Calculated properties

Formula  Space group  Case  Functional  Remark  Result  measured
ordered MgSe$_{0.25}$Te$_{0.75}$  P-4m2  -  PBEsol  -  computed minimum direct energy gap 2.108 eV  -
SrSnZr$_2$O$_6$  P4/mmm  -  LDA  doubtful: it includes the strain energy of another functional's geometry  formation energy per atom -3.12 eV atom⁻¹  -
BaCaHf2O6  I-42m  at 3 GPa  PBEsol  -  cell volume per atom 13.3 Å³ per atom  -
BaScGeH  P-6m2  -  r2SCAN  -  cell volume per atom 23.0 Å³ per atom  -
ordered PbS$_{0.5}$Se$_{0.5}$  R-3m  -  PBEsol  -  wavenumber of the lowest-lying optical phonon at the Brillouin zone centre (negative if imaginary) 55.03 cm⁻¹  -
CuPt-ordered Ga2PAs  R3m  +3% uniaxial strain along [0001], other dimensions held  GFN1-xTB (tight binding)  without LO-TO splitting  maximum zone-center phonon frequency (no LO-TO splitting) 280 cm⁻¹  -
InAlO$_3$  R-3c  -  r2SCAN  -  Debye temperature derived from elastic moduli 549.6 K  -
ordered PtS$_{0.5}$Se$_{1.5}$  -  2D slab, in-plane ε$_{xx}$ = ε$_{yy}$ = +2%  r2SCAN  -  computed minimum direct energy gap 1.578 eV  -
RhCo  P-6m2  -  MACE-MPA-0 (machine-learned potential)  -  shear modulus (VRH average) 116.6 GPa; Young's modulus E in the Hill approximation 298.6 GPa; C$_{11}$ 406.5 GPa; C$_{12}$ 157.2 GPa; C$_{13}$ 125.8 GPa; C$_{33}$ 405.8 GPa  -
Ba$_2$TiSnO$_6$  Pmm2  +1.5% [001] uniaxial strain  rigid-ion Morse (force field)  doubtful  cell volume per atom 13.5 Å³ per atom  -
MnPS3  C2/m  -  LDA  -  computed E$_g$ 0.76 eV  band gap = 2.94 eV (layered MPS3 structure, 5 K, optical)
ordered Mg$_{0.5}$Zn$_{0.5}$Se  P3m1  +2.25% [11-20] uniaxial strain  r2SCAN  -  wavenumber of the lowest-lying optical phonon at the Brillouin zone centre (negative if imaginary) 55.69 cm⁻¹  -
ordered Sc$_{0.5}$In$_{0.5}$N  P3m1  -  PBE  -  unit-cell edge length a 3.565 Å; lattice parameter c 5.558 Å; density ρ 5.097 g/cm3; mean nearest-neighbour distance 2.131 Å  -
cubic cobalt hexafluorozirconate  -  -  HSE03  -  highest spin moment of any atom 2.682 μ_B  -
In$_2$Ga$_3$AlAs$_6$  P3m1  ε$_{biax}$ = -0.5% in the (0001) plane  PBEsol  -  cell volume per atom 24.4 Å³ per atom  -
In$_2$GaP$_3$  Imm2  [010]–[100] shear strain: +1.12%  HSE06@PBE  -  computed minimum direct energy gap 1.629 eV  -